Simulation summary

Calculations on a (10-10)-oriented BaPt3 surface [R-3m] (film 3.9 angstroms in thickness) with r²SCAN yield a density of states within about 0.2 eV of the Fermi level of 0.708 states/eV per atom.
With EV93, we obtain for a (100)-oriented V3Co7 surface [C2/m] (film 18.6 angstroms in thickness) (remark: doubtful: the cells may be in different spin or electronic states, so their differences needn't come from the stated change) a density of states within about 0.2 eV of the Fermi level of 1.006 states/eV per atom.
Calculations on YRhBi2 [C2/m] with GGA-PBEsol yield a density of states within about 0.2 eV of the Fermi level of 0.716 states/eV per atom, a shear modulus (Hill average) of 20.85 GPa, a Young's modulus (Hill average) of 57.15 GPa, a Poisson's ratio (Hill average) of 0.370, a longitudinal speed of sound in a polycrystal of 3.098 km/s and a transverse speed of sound in a polycrystal of 1.406 km/s.
Calculations on PrMnSi [P4/nmm] with r²SCAN yield a density of states within about 0.2 eV of the Fermi level of 1.088 states/eV per atom, a spin polarisation near the Fermi level of 20.77 % and a largest spin moment on one atom of 3.744 μB. In experiments on PrMnSi (Pmmn), the ordered moment is 2.86 μB (for Mn, 2 K, neutron powder diffraction).
Calculations on a (10-10)-oriented Zr6GaBi2 surface [P-62m] (film 6.6 angstroms in thickness) with GGA-PBEsol yield a density of states within about 0.2 eV of the Fermi level of 1.359 states/eV per atom.
Calculations on a (010)-oriented Hf2PtGe2 surface [C2/m] (film 8.1 angstroms in thickness) with HSE yield a density of states within about 0.2 eV of the Fermi level of 0.491 states/eV per atom.
Calculations on a (100)-oriented Ir8Cu surface [I4/mmm] (film 4.0 angstroms in thickness) with r²SCAN yield a density of states within about 0.2 eV of the Fermi level of 1.111 states/eV per atom.
Calculations on a (100)-oriented BaMgPt2Al surface [I-4m2] (film 6.4 angstroms in thickness) with GGA-PBEsol yield a density of states within about 0.2 eV of the Fermi level of 0.458 states/eV per atom.